With DFT (r2SCAN), we obtain for a 2D sheet of TaAsCl (R3m) (2-layer-thick film) (remark: doubtful) an electron work function of 5.16 eV.
With PET-OMAD-S+D3(BJ) (machine-learned potential), we obtain for Hf<sub>2</sub>ZrS<sub>4</sub>Te<sub>2</sub> (C2/m) a Voigt–Reuss–Hill shear modulus of 28.71 GPa, an aggregate Young's modulus Y (VRH) of 69.44 GPa, a highest Γ-point phonon frequency of the simulation cell of 312.1 cm^-1, a VRH Poisson's ratio of 0.209, a v<sub>L</sub> (polycrystal) of 3.428 km/s and an isotropic aggregate V<sub>S</sub> of 2.078 km/s.
With WC, we obtain for C15b Be<sub>5</sub>Au a N(E) within ~0.4 eV of E<sub>F</sub> of 0.144 states/eV per atom.
With DFT (r2SCAN), we obtain for a NbNiSi(110) slab (F-43m) (9.9-Å-thick slab) a N(E) within ~0.2 eV of E<sub>F</sub> of 0.364 states/eV per atom.
With DFT (PBEsol), we obtain for NiCuAl3 (P3m1) a formation energy from the elements of -0.44 eV atom⁻¹.
With PBE0@PBE, we obtain for the (11-20) surface of Al2PAs (R3m) (11.8 Å film) a calculated electronic band gap of 2.39 eV.
Calculations on a CsMn<sub>2</sub>P<sub>2</sub>(101) slab (I4/mmm) (3.6-Å-thick slab) with DFT (PBEsol) yield an electron work function of 3.89 eV.
With DFT (PBE), we obtain for PdCo<sub>2</sub> (P6<sub>3</sub>/mmc) an a of 4.185 Å, a c-axis length of 5.074 Å, a mass per unit volume of 9.677 g/cm³, an average nearest-neighbour interatomic distance of 2.457 Å and a minimum interatomic distance of 2.416 Å.
With PBE+D3(BJ), we obtain for a 2D sheet of In<sub>2</sub>NCl (Pmn2<sub>1</sub>) (1 ML) a VBM depth below vacuum of 5.57 eV.
With MACE-MPA-0 (machine-learned potential), we obtain for N substituting for Ge in GeSi5 (P2/m) (1 in 4) a ΔE<sub>sub</sub> of 1.08 eV.
With PET-OMAD-S (machine-learned potential), we obtain for Si<sub>3</sub>C<sub>2</sub>Ge (I-4m2) a Voigt–Reuss–Hill shear modulus of 77.32 GPa, an aggregate Young's modulus Y (VRH) of 198.1 GPa, an elastic tensor component C<sub>11</sub> of 221.9 GPa, an elastic tensor component C<sub>12</sub> of 96.44 GPa, an elastic tensor component C<sub>13</sub> of 119.3 GPa and an elastic tensor component C<sub>33</sub> of 248.1 GPa.
With DFT (PBEsol), we obtain for the (001) surface of TiO2(B) (C2/m) (18.8 Å film) an average nearest-neighbour interatomic distance of 1.852 Å, a z<sub>max</sub> − z<sub>min</sub> of the slab's atomic positions of 17.14 Å and a minimum interatomic distance of 1.765 Å.
With DFT (PBE), we obtain for a substitutional P impurity at the S site (P<sub>S</sub>) (next to 2 Mg and 2 Zn) in MgZn<sub>3</sub>S<sub>4</sub> (Pmm2) (doped with 6.25% phosphorus and biaxially strained by +3% in the (001) plane) an a of 4.009 Å, a b of 8.027 Å, a c-axis length of 5.317 Å, a ⟨d<sub>NN</sub>⟩ (dopant site, 4-fold coordination) of 2.428 Å and an atomic volume change ΔΩ/Ω<sub>0</sub> of 0.316 %.
With DFT (PBE), we obtain for Ga2Al5PAs6 (Cm) a formation energy from the elements of -0.47 eV atom⁻¹.
With SCAN, we obtain for a Ga<sub>2</sub>AlP<sub>3</sub>(100) slab (Imm2) (7.7-Å-thick slab) (remark: doubtful: it includes the strain energy of another functional's geometry) a γ<sub>surf</sub> of 0.96 J/m^2.
Calculations on a MgLiP(10-10) slab (P-62m) (11.3-Å-thick slab) with RPBE yield a VBM depth below vacuum of 3.68 eV.
With r2SCAN+D3(BJ), we obtain for Na<sub>4</sub>HF<sub>3</sub> (Pm-3m) a V/N of 12.3 Å³ per atom.
Calculations on the (11-20) surface of AlB2-type MgB2 (P6/mmm) (7.7 Å film) with DFT (PBE) yield a N(E) within ~0.2 eV of E<sub>F</sub> of 0.337 states/eV per atom.
With DFT (r2SCAN), we obtain for a substitutional Ga impurity at the Mg site (Ga<sub>Mg</sub>) in MgHg<sub>2</sub>STe<sub>2</sub> (P3m1) (sublattice concentration 1/4) a calculated energy separation between the highest filled and lowest empty states of 0.000 eV.
Calculations on a film, in (010) orientation, of FeCoB<sub>2</sub> (around 8 Å in thickness, indices relative to the ordered structure's axes, outermost Fe exchanged for Ni) with DFT (PBEsol) yield an average nearest-neighbour interatomic distance of 1.906 Å, a thickness excluding van der Waals radii of 6.604 Å and a nearest-neighbor distance between a substituted site and the rest of the film of 1.999 Å.
Calculations on a CrCo(110) slab (P4/mmm) (8.6-Å-thick slab) with DFT (PBEsol) (remark: doubtful) yield an average nearest-neighbour interatomic distance of 2.380 Å, a z<sub>max</sub> − z<sub>min</sub> of the slab's atomic positions of 6.760 Å and a minimum interatomic distance of 2.345 Å.
Calculations on a 2D sheet of GeS<sub>2</sub> (germanium disulphide) (P4<sub>2</sub>/nmc) (4-layer-thick film) with HSE06@PBE yield an electron affinity (EA) of 4.10 eV.
Calculations on Sc4InN5 (I4/mmm) with DFT (PBE) (remark: without LO-TO splitting) yield a highest-frequency Γ mode without LO–TO splitting of 617 cm^-1.
Calculations on a MnNiSeTe(11-20) slab (P3m1) (7.8-Å-thick slab) with DFT (PBEsol) (remark: doubtful) yield a N(E) within ~0.2 eV of E<sub>F</sub> of 0.549 states/eV per atom, a spin polarization P close to the Fermi level of 44.42 % and a maximum spin magnetic moment on a single atom of 4.092 μB.
With LAK, we obtain for C15 ZrV2 (Fd-3m) a N(E) within ~0.4 eV of E<sub>F</sub> of 1.880 states/eV per atom.
Calculations on Heusler Co<sub>2</sub>MnGa (Fm-3m) with DFT (PBEsol) yield a net spin moment of 1.02 μB per atom. Experimentally, it has a saturation moment per atom of 1 μB (L21 full Heusler, single crystal, SQUID magnetometry).
Calculations on In<sub>3</sub>AlN<sub>4</sub> (Pm) with PET-OMAD-S (machine-learned potential) yield a V/N of 14.1 Å³ per atom.
Calculations on MgCdI<sub>4</sub> (P2<sub>1</sub>/m) with PBE+D3(BJ) yield a V/N of 39.7 Å³ per atom.
With rev-vdW-DF2, we obtain for MoSeTe (Pm) a N(E) within ~0.4 eV of E<sub>F</sub> of 0.357 states/eV per atom.
Calculations on orthorhombic silicon diphosphide (Pbam) with PET-MAD-S 1.6+D3(BJ) (machine-learned potential) yield a V/N of 20.1 Å³ per atom. When SiP2 (Pa-3) is measured, the volume is 15.36 Å³/atom (diffraction).
Calculations on Sn<sub>2</sub>Si<sub>5</sub>C (P-42m) with DFT (PBEsol) yield a mass per unit volume of 4.043 g/cm³, an average nearest-neighbour interatomic distance of 2.184 Å, an a of 5.344 Å, a c-axis length of 5.607 Å, an average distance from Sn to its 4 nearest neighbors of 2.554 Å and an average distance from C to its 4 nearest neighbors of 1.998 Å.
Calculations on Ga<sub>3</sub>Sn (Cm) with PBE+D3(BJ) yield a N(E) within ~0.2 eV of E<sub>F</sub> of 0.282 states/eV per atom and a mean magnitude of the group velocity on the Fermi surface of 9.685 10⁵ m/s.